Formula & Symmetry & expt. & Method & Volume [Å³ per atom] \\
\hline
A15 Mo$_{3}$Ga & - & volume 15.11 Å³/atom (300 K, diffraction) & DFT (PBE) & 15.3 \\
rhombohedral antimony tritelluride & - & volume 31.24 Å³/atom (diffraction) & BEEF-vdW & 36.0 \\
orthorhombic calcium gallate & Pna2$_{1}$ & volume 12.69 Å³/atom (diffraction) & r2SCAN meta-GGA & 13.0 \\
HfAg & P4/nmm & - & rev-vdW-DF2 & 19.2 \\
monoclinic lithium ytterbium tungsten oxide LiYbW$_{2}$O$_{8}$ & P2/c & volume 11.82 Å³/atom (diffraction) & r2SCANh & 11.9 \\
hexagonal V$_{2}$GeC & P6$_{3}$/mmc & - & BEEF-vdW & 12.0 \\
ScCl3 & R-3 & volume 26.11 Å³/atom (293 K, diffraction) & HSE06 hybrid DFT & 30.5 \\
alamosite (lead metasilicate) & - & volume 14.79 Å³/atom (diffraction) & revPBE & 16.5 \\